Compound; Space group; Case; Theory; Remark; Result; experimental value
Y-Lu-Au compound YLuAu6; Pmm2; -; LDA (VWN); doubtful: it includes the strain energy of another functional's geometry; YAu3–LuAu3 mixing energy (Pmmn endmembers as reference) 1.546 meV per atom; -
Ag2HgBr2I2; P2; -; HSE; -; "calculated largest energy gap near the Fermi level 2.227 eV; calculated energy gap between occupied and unoccupied states 2.227 eV"; -
V-Co compound V5Co8; R-3m; -; r²SCAN; doubtful; mean atomic volume 11.9 A^3/atom; -
Nb-Rh-Pt-Pd compound NbRhPtPd; I-4m2; Ir(Rh) defect, 20% Ir doping; r2SCAN+SOC; -; density of states N(E) averaged over approximately E_F ± 0.4 eV 0.629 states/eV per atom; -
beta-BeO; -; -; MVS; -; calculated energy band gap 8.36 eV; BeO (adamantine): band gap = 10.5 eV (300 K)
Pt-Pd-Zn compound Pt4PdZn5; P4/mmm; (101) face, 11.2 Å thick layer; r2SCAN+SOC; doubtful: it includes the strain energy of another functional's geometry; surface energy σ 1.84 J/m²; -
BaMnIn3; Pm-3m; -; HSE; -; calculated energy band gap 0.00 eV; -
monoclinic ZnAs2; -; Tl(Zn) defect (site 2 of 2), 6.25% Tl doping; r²SCAN; -; "calculated largest energy gap near the Fermi level 0.464 eV; calculated energy gap between occupied and unoccupied states 0.000 eV"; undoped ZnAs2 (monoclinic, P21/c): band gap = 1.05 eV (exciton optical spectroscopy)
Zr3Ti3SiAs2; P-62m; -; GGA-PBEsol; -; "elastic constant C33 240.8 GPa; elastic constant C44 105.1 GPa; Poisson's ratio (Voigt–Reuss–Hill average) 0.251; polycrystalline longitudinal sound velocity 6.490 km/s; isotropic aggregate V_S 3.745 km/s; elastic Debye temperature θ_D 480.0 K"; -
tungsten molybdenum sulfide W2MoS6; P1; As(S) defect (site 5 of 6), 1 out of 24; r2SCAN+D3(BJ); -; ΔE_sub 2.02 eV; -
zirconium platinum silicide Zr4PtSi; P4/mcc; (101) face, 4.2 Å thick layer; r²SCAN; -; "average nearest-neighbor distance 2.706 Å; z_max − z_min of the slab's atomic positions 2.698 Å; minimum interatomic distance 2.593 Å"; -
Ti-Nb-Mo compound TiNb2Mo5; I4/mmm; -; GGA-PBEsol; doubtful; Ti3Mo5–Nb3Mo5 mixing energy (Im-3m endmembers as reference) -5.656 meV per atom; -
MgSn2; R32; neutral Sn vacancy (next to 6 Mg and 6 Sn), 24-atom cell, Sn-rich; GGA-PBEsol; -; formation energy 0.57 eV; -
YCo4Ga8; I4/mmm; neutral H interstitial, 26-atom cell; HSE; -; density of states N(E) averaged over approximately E_F ± 0.4 eV 0.352 states/eV per atom; -
Ni-Ag-Al compound Ni3Ag3Al2; Pmm2; -; MACE-MPA-0 (machine-learned potential); -; mean atomic volume 14.3 A^3/atom; -
2H-TaSe2; P63/mmc; O substituting for Se, 1 in 16; HSE06+D3(BJ); doubtful: the cells may differ in a second way, such as a distortion that only some of them made, so their differences needn't come from the stated change; density of states N(E) averaged over approximately E_F ± 0.4 eV 0.454 states/eV per atom; -
CsKAgSb; Ama2; (110) surface, 5.1 Å film; GGA-PBEsol; -; electron affinity (EA) 2.04 eV; -
chromium aluminum selenide CrAlSe3; P2_1/m; atomically thin sheet, 2-layer; rVV10; -; total magnetic moment per atom 0.60 μB per atom; -
W-Re-Mo-Sn compound W4ReMo3Sn4; Amm2; -; r²SCAN; -; average bond length from Re to its 13 closest atoms 2.923 Å; -
Cd4Hg2Se5Te; Cm; neutral Cd vacancy (site 4 of 4), 36-atom cell, from the pure elements; r2SCAN-L; doubtful: it includes the strain energy of another functional's geometry; formation energy 2.83 eV; -
Ga2SeS; Pm; -; rVV10; -; orientationally averaged effective hole mass (harmonic average) 0.226 mₑ; -
RaAgPoF; P4/nmm; -; r²SCAN; -; mean atomic volume 27.7 A^3/atom; -
Sc-Co-Pd-Zn compound Sc4CoPd2Zn; R-3m; neutral O(i) defect, 32-atom cell, μ_i = μ_i(pure element); GGA-PBEsol; -; formation energy -3.59 eV; -
Ag-In compound Ag2In; -; (001)-oriented film, ~12 Å thick ({0001} of the parent hexagonal lattice); BEEF-vdW; -; work function φ 4.42 eV; -
Mn-Pd compound MnPd4; I4/m; (001) face, 5.9 Å thick layer; PBEsol+DMFT; not the ground state; "long-time d-shell moment in the paramagnet (maximum over sites) 4.249 μ_B; instantaneous d-shell moment (maximum over sites) 4.309 μ_B"; -
Sr2Ag; -; (101) film, about 10 Å thick, with Ba for the outermost Sr; HSE; -; work function φ 2.37 eV; -
Co-Pt-Ni compound Co2PtNi6; C2/m; -; GGA-PBEsol; -; total magnetic moment per atom 0.85 μB per atom; -
Sr4CdInSnSi; Cm; -; MS-B86bl; doubtful: it includes the strain energy of another functional's geometry; ΔE_f -0.44 eV/atom; -
barium antimonide Ba5Sb4; P2_1/c; S(Sb) defect (7-fold site), 1 out of 16; GGA-PBEsol; doubtful: differences from other cells or methods may come from unequal k-meshes, smearings or other settings; maximum site-projected spin moment 0.057 μ_B; -
Pd-Ag-Au-Zn compound Pd2AgAuZn; Cmcm; -; r²SCAN; -; mean atomic volume 15.5 A^3/atom; -
Pb3SSe2; C2/c; (010) surface, 19.2 Å film; r²SCAN; -; "average nearest-neighbor distance 2.909 Å; z_max − z_min of the slab's atomic positions 17.40 Å; minimum interatomic distance 2.791 Å"; -
KRbZrCl4Br2; I-4; -; MACE-MPA-0 (machine-learned potential); -; incompressibility 5 GPa; -